We ran r2SCAN+rVV10 on Ba2Cd3Al in #194 and found that its average volume per atom is 28.3 Å3/atom. Experiment gives Cs2MnSnTe4 (Fddd) a volume of 41.67 Å³/atom (diffraction). When Cs2MnSnTe4 in Fddd is calculated with DFT-PBE, the average volume per atom is 44.2 Å3/atom.